{"formula": "Ga2AlN3", "sg": "Imm2", "xc": "Boltzmann equation in r2SCAN", "relative coherence contribution to the lattice thermal conductivity at 300 K (BTE, r2SCAN) [%]": 0.00, "max-to-min anisotropy ratio of the phonon thermal conductivity at 300 K from r²SCAN BTE calculations": 1.31, "smallest eigenvalue of the κL tensor at 300 K (r2SCAN-BTE) [W/(m K)]": 114.26, "mean relative spectral width of the phonon modes at 300 K from Boltzmann transport theory at the r²SCAN level [%]": 0.30, "r2SCAN direction-averaged lattice thermal conductivity κL at 300 K [W/(m K)]": 127.03}
{"formula": "TiPb3O5", "sg": "No. 4", "xc": "Boltzmann equation in r2SCAN", "relative coherence contribution to the lattice thermal conductivity at 300 K (BTE, r2SCAN) [%]": 27.78, "max-to-min anisotropy ratio of the phonon thermal conductivity at 300 K from r²SCAN BTE calculations": 1.47, "smallest eigenvalue of the κL tensor at 300 K (r2SCAN-BTE) [W/(m K)]": 0.88, "mean relative spectral width of the phonon modes at 300 K from Boltzmann transport theory at the r²SCAN level [%]": 5.74, "r2SCAN direction-averaged lattice thermal conductivity κL at 300 K [W/(m K)]": 1.08}
{"formula": "CaAlO4B", "sg": "No. 37", "xc": "Boltzmann equation in r2SCAN", "relative coherence contribution to the lattice thermal conductivity at 300 K (BTE, r2SCAN) [%]": 12.63, "max-to-min anisotropy ratio of the phonon thermal conductivity at 300 K from r²SCAN BTE calculations": 1.60, "smallest eigenvalue of the κL tensor at 300 K (r2SCAN-BTE) [W/(m K)]": 2.87, "mean relative phonon linewidth at 300 K (r2SCAN) [%]": 2.1, "r2SCAN direction-averaged lattice thermal conductivity κL at 300 K [W/(m K)]": 3.73}
{"formula": "CaP", "sg": "P-62m", "xc": "Boltzmann equation in r2SCAN", "relative coherence contribution to the lattice thermal conductivity at 300 K (BTE, r2SCAN) [%]": 4.00, "max-to-min anisotropy ratio of the phonon thermal conductivity at 300 K from r²SCAN BTE calculations": 1.07, "smallest eigenvalue of the κL tensor at 300 K (r2SCAN-BTE) [W/(m K)]": 8.36, "mean relative spectral width of the phonon modes at 300 K from Boltzmann transport theory at the r²SCAN level [%]": 1.10, "direction-averaged lattice contribution to the thermal conductivity at 300 K from Boltzmann transport theory at the r2SCAN level [W/(m K)]": 8.56, "average lattice thermal conductivity at 300 K for a grain size of 50 nm (r2SCAN) [W/(m K)]": 5.1}
{"formula": "LiBO2", "sg": "I-42d", "xc": "Boltzmann equation in r2SCAN+rVV10", "relative coherence contribution to the lattice thermal conductivity at 300 K (BTE, r2SCAN) [%]": 1.00, "max-to-min anisotropy ratio of the phonon thermal conductivity at 300 K from r²SCAN BTE calculations": 1.10, "smallest eigenvalue of the κL tensor at 300 K (r2SCAN-BTE) [W/(m K)]": 36.10, "mean relative spectral width of the phonon modes at 300 K from Boltzmann transport theory at the r²SCAN level [%]": 0.80, "average κ_lat (r2SCAN+vdW, 300 K) [W/(m K)]": 37.0}
{"formula": "Mg2Ga2Se5", "sg": "P-3m1", "xc": "Boltzmann equation in r2SCAN+rVV10", "relative coherence contribution to the lattice thermal conductivity at 300 K (BTE, r2SCAN) [%]": 2.23, "max-to-min anisotropy ratio of the phonon thermal conductivity at 300 K from r²SCAN BTE calculations": 7.53, "smallest eigenvalue of the κL tensor at 300 K (r2SCAN-BTE) [W/(m K)]": 1.00, "mean relative spectral width of the phonon modes at 300 K from Boltzmann transport theory at the r²SCAN level [%]": 2.05, "mean phonon thermal conductivity κph at 300 K from r2SCAN (van der Waals interactions included for layered and chain compounds) [W/(m K)]": 5.33}
{"formula": "β-gallium(II) sulfide", "sg": "No. 194", "xc": "Boltzmann equation in r2SCAN+rVV10", "relative coherence contribution to the lattice thermal conductivity at 300 K (BTE, r2SCAN) [%]": 0.00, "κL,max/κL,min (r2SCAN+vdW, 300 K)": 13.4, "smallest eigenvalue of the κL tensor at 300 K (r2SCAN-BTE) [W/(m K)]": 3.07, "mean relative phonon linewidth at 300 K (dispersion-corrected r2SCAN) [%]": 0.5, "direction-averaged lattice contribution to the thermal conductivity at 300 K from Boltzmann transport theory at the r2SCAN level [W/(m K)]": 28.43, "lab value": "thermal conductivity = 10 W/(m K) (single crystal, in the basal plane, 295 K, steady-state heat flow)"}
{"formula": "SmAsO4 (samarium arsenate)", "sg": "No. 88", "xc": "Boltzmann equation in r2SCAN", "relative coherence contribution to the lattice thermal conductivity at 300 K (BTE, r2SCAN) [%]": 2.45, "max-to-min anisotropy ratio of the phonon thermal conductivity at 300 K from r²SCAN BTE calculations": 1.39, "smallest eigenvalue of the κL tensor at 300 K (r2SCAN-BTE) [W/(m K)]": 7.09, "mean relative spectral width of the phonon modes at 300 K from Boltzmann transport theory at the r²SCAN level [%]": 1.13, "r2SCAN direction-averaged lattice thermal conductivity κL at 300 K [W/(m K)]": 8.96}